Computed values

rock-salt AgCl in Fm-3m (+0.8% biaxial strain in the (111) plane) was studied in PBE+D3(BJ), where its computed band gap Eg equals 0.87 eV. As measured, unstrained AgCl (rock-salt, Fm-3m) has a band gap of 3.2 eV (300 K, indirect).
the aluminum niobium oxide AlNbO₄ in Cmmm (+2.4% equibiaxial strain in (010)) was studied in HSE06@PBE, where its computed band gap Eg equals 3.43 eV.
Within HSE06@PBE, the lanthanum yttrium tantalum oxide LaYTa₂O₈ in P2 is found to have a computed band gap Eg of 5.89 eV.
Within DFT-r2SCAN, A-La₂O₃ (-4.5% biaxial strain parallel to (11-20), zero out-of-plane strain) is found to have a computed band gap Eg of 4.17 eV. In experiments on unstrained La2O3 (P-3m1), the band gap is 5.4 eV (single crystal, optical absorption edge).
Within GW (G₀W₀@PBE), NaCl in Fm-3m (on the lattice of NaBr) is found to have a computed band gap Eg of 7.61 eV. In the lab, unstrained NaCl (Fm-3m) shows a band gap of 8.97 eV.
Within GW (G₀W₀@PBE), HgClI in P-4m2 (+3% shear deformation between [100] and [001]) is found to have a computed band gap Eg of 1.48 eV.
Within DFT-r2SCAN, the vanadium tantalum oxide VTaO₄ in Cmmm is found to have a computed band gap Eg of 0.00 eV.
B1 CsCl (-0.5% [111] uniaxial strain) was studied in DFT-PBE, where its computed band gap Eg equals 4.78 eV. Measurements on unstrained CsCl (Pm-3m) find a band gap of 8.3 eV.
Within DFT-r2SCAN, the tungsten molybdenum oxide WMoO₆ in Imma is found to have a computed band gap Eg of 0.48 eV.
Within HSE06@PBE, SnSe2 in Fd-3m is found to have a computed band gap Eg of 0.93 eV. As measured, SnSe2 (CdI2 type, P-3m1) has a band gap of 1.03 eV (single crystal, 77 K, indirect, forbidden transitions, phonon energy ignored, optical absorption edge).
Within GW (G₀W₀@PBE), the hafnium tin oxide HfSnO₄ in F-43m is found to have a computed band gap Eg of 6.16 eV.
α-quartz SiO₂ in P3₂21 (+3.6% biaxial strain parallel to (0001), zero out-of-plane strain) was studied in DFT-PBE, where its computed band gap Eg equals 6.17 eV. As measured, unstrained SiO2 (P3121) has a band gap of 8.6 eV (XPS valence edge plus core-level electron energy loss onset).
Within DFT-PBE, CdZnSSe in R3m (+1% equibiaxial strain in (0001)) is found to have a computed band gap Eg of 0.71 eV. In experiments on Cd0.5Zn0.5S0.5Se0.5 (wurtzite, P63mc), the band gap is 2.45 eV (film, 300 K, optical transmission).
the barium strontium iron selenide BaSrFe₄Se₆ in Amm2 (magnetic ordering: ferromagnetic) was studied in DFT-PBEsol, where its computed band gap Eg equals 0.00 eV.
the lead zirconium tin oxide Pb₂ZrSnO₆ in P4/mmm (at 16 GPa) was studied in PBE0@PBE, where its computed band gap Eg equals 4.26 eV.
Within DFT-r2SCAN, the cesium gallium oxide CsGaO₂ in Fd-3m (at 15 GPa) is found to have a computed band gap Eg of 4.96 eV.
Zr₈C₃N₅ in C2/m (C2/m-type order, 54% pairs of dissimilar atoms) was studied in WC, where its computed band gap Eg equals 0.00 eV.
antifluorite Na₂Se (+2% biaxial strain parallel to (110), zero out-of-plane strain) was studied in DFT (LDA), where its computed band gap Eg equals 1.81 eV.
the zirconium molybdenum nitride ZrMoN₂ in P-3m1 (P-3m1-type order, 8% pairs of dissimilar atoms) was studied in DFT (LDA), where its computed band gap Eg equals 0.00 eV.
the lanthanum potassium oxide LaKO₂ in R-3m (at 10 GPa) was studied in AM05, where its computed band gap Eg equals 1.36 eV.
Within DFT-PBE, the titanium molybdenum nitride Ti₂MoN₃ in I4/mmm (at 16 GPa) is found to have a computed band gap Eg of 0.00 eV.
Zr₃WGe₃Si₅ in P2 was studied in revPBE, where its computed band gap Eg equals 0.00 eV.
Within PBE+D3(BJ), AlBN₂ in P-6m2 is found to have a computed band gap Eg of 2.45 eV.
Within DFT-PBE, ScAlN2 in C2/m (-0.8% biaxial strain in the (010) plane) is found to have a computed band gap Eg of 0.75 eV.